Computed values

Calculations on titanium zinc indium nitride (Ti4ZnInN2) (P-6m2) (uniaxially strained by -2% along [1-100]) with r2SCAN yield a cell volume per atom of 13 Å^3/atom.
With HSE06, we obtain for scandium indium aluminum nitride (Sc2InAl3N6) (P-3m1) a cell volume per atom of 10 Å^3/atom.
With r2SCAN+SOC, we obtain for the Mo-Pt-Zn compound MoPtZn (P4mm) a cell volume per atom of 15 Å^3/atom.
With PBEsol, we obtain for the Mg-Rh-Ir compound Mg4Rh3Ir (R-3m) a cell volume per atom of 15 Å^3/atom.
With mBEEF, we obtain for barium lutetium oxide (Ba3Lu4O9) (R3) a cell volume per atom of 16 Å^3/atom. Experimentally, Ba3Lu4O9 (R3) has a volume of 16.24 Å³/atom (diffraction).
Calculations on FrLiHgTeSe (C222_1) with PBEsol yield a cell volume per atom of 31 Å^3/atom.
Calculations on HgIn2Te3Se (Cm) with PBEsol yield a cell volume per atom of 33 Å^3/atom.
With HSE06, we obtain for cubic perovskite RbMgCl3 a cell volume per atom of 25 Å^3/atom. As measured, RbMgCl3 (P63/mmc) has a volume of 25.54 Å³/atom (diffraction).
Calculations on the Fe-Co-Sn compound Fe3CoSn8 (P422) with PET-OMat-S (machine-learned potential) (remark: not the ground state) yield a cell volume per atom of 19 Å^3/atom.
Calculations on MoN2 (P63/mmc) (+2.4% uniaxial strain along [11-20]) with PET-OMAD-S (machine-learned potential) yield a cell volume per atom of 9 Å^3/atom.
Calculations on the Co-Ga compound CoGa2 (P4/mmm) with LDA yield a cell volume per atom of 14 Å^3/atom.
Calculations on silver aluminum telluride (AgAlTe2) (P-4m2) with PBEsol yield a cell volume per atom of 30 Å^3/atom. Experimentally, AgAlTe2 (I-42d) has a volume of 29.31 Å³/atom (diffraction).
With HSE06, we obtain for the Ta-Mn-Fe-Sn compound TaMnFeSn (F-43m) a cell volume per atom of 14 Å^3/atom.
Calculations on Ir2NiGa (P4/mmm) with HSE06 yield a cell volume per atom of 13 Å^3/atom.
With PET-OMat-S (machine-learned potential), we obtain for Hf3MoC2Si2 (P3m1) a cell volume per atom of 15 Å^3/atom.
With MACE-MPA-0 (machine-learned potential), we obtain for the Fe-Be compound FeBe3 (P4/mmm) (remark: not the ground state) a cell volume per atom of 8 Å^3/atom.